{"compound": "rhombohedral antimony", "system": "at 0.5 GPa", "method": "PET-OMat-S (machine-learned potential)", "volume per atom [Å³ per atom]": 31.5, "experiment": "Sb (R-3m) at ambient pressure: volume 29.99 Å³/atom (78 K, diffraction)"}
{"compound": "rock-salt rubidium fluoride", "space_group": "No. 225", "method": "DFT (LDA)", "volume per atom [Å³ per atom]": 20.4, "experiment": "volume 22.43 Å³/atom (diffraction)"}
{"compound": "alpha-zirconium", "space_group": "No. 194", "system": "+1.2% uniaxial strain along [11-20]", "method": "PET-OMat-S (machine-learned potential)", "volume per atom [Å³ per atom]": 23.5, "experiment": "unstrained Zr (P63/mmc): volume 23.28 Å³/atom (diffraction)"}
{"compound": "Lu", "space_group": "P63/mmc", "system": "+3% biaxial strain in the (0001) plane", "method": "MACE-MPA-0 (machine-learned potential)", "volume per atom [Å³ per atom]": 30.0, "experiment": "unstrained Lu (P63/mmc): volume 29.50 Å³/atom (diffraction)"}
{"compound": "wurtzite magnesium telluride", "method": "rSCAN", "volume per atom [Å³ per atom]": 33.8, "experiment": "volume 33.00 Å³/atom (diffraction)"}
{"compound": "TiGe3 (titanium germanide)", "space_group": "No. 139", "method": "DFT-PBEsol", "volume per atom [Å³ per atom]": 16.5}
{"compound": "Ta-Mo compound TaMo", "space_group": "No. 129", "system": "2 + 2 superlattice", "method": "MACE-MPA-0 (machine-learned potential)", "volume per atom [Å³ per atom]": 16.9}
{"compound": "hexagonal lithium phosphide", "method": "DFT-PBEsol", "volume per atom [Å³ per atom]": 14.3, "experiment": "volume 14.63 Å³/atom (167 K, diffraction)"}
{"compound": "β-mercuric sulfide", "method": "TPSS", "volume per atom [Å³ per atom]": 27.1, "experiment": "volume 25.05 Å³/atom (diffraction)"}
{"compound": "graphite (carbon)", "space_group": "No. 194", "system": "+1% biaxial strain in the (0001) plane", "method": "GFN1-xTB (tight binding)", "volume per atom [Å³ per atom]": 8.7, "experiment": "unstrained C (P63/mmc): volume 8.82 Å³/atom (diffraction)"}
{"compound": "wurtzite BeO", "space_group": "P63mc", "method": "revPBE", "volume per atom [Å³ per atom]": 7.3, "experiment": "volume 6.90 Å³/atom (diffraction)"}
{"compound": "VNbCN", "space_group": "P3m1", "method": "DFT-PBEsol", "volume per atom [Å³ per atom]": 9.6}
{"compound": "alpha-bismuth", "system": "at 4 GPa", "method": "DFT-r2SCAN", "volume per atom [Å³ per atom]": 33.0, "experiment": "Bi (R-3m) at ambient pressure: volume 35.38 Å³/atom (diffraction)"}
{"compound": "NaI", "space_group": "Fm-3m", "method": "DFT (LDA)", "volume per atom [Å³ per atom]": 30.7, "experiment": "volume 33.90 Å³/atom (diffraction)"}
{"compound": "Ni-Ag-Cu compound NiAgCu2", "space_group": "No. 123", "method": "PET-OMat-S (machine-learned potential)", "volume per atom [Å³ per atom]": 13.0}
{"compound": "rock-salt lanthanum monoselenide", "space_group": "No. 225", "method": "SevenNet-l3i5 (machine-learned potential)", "volume per atom [Å³ per atom]": 28.4, "experiment": "volume 27.65 Å³/atom (diffraction)"}